Simulation summary

compound  functional  mean atomic volume [Å³ per atom]  expt.
claudetite I (arsenic trioxide)  DFT-HSE06  18  volume 15.30 Å³/atom (diffraction)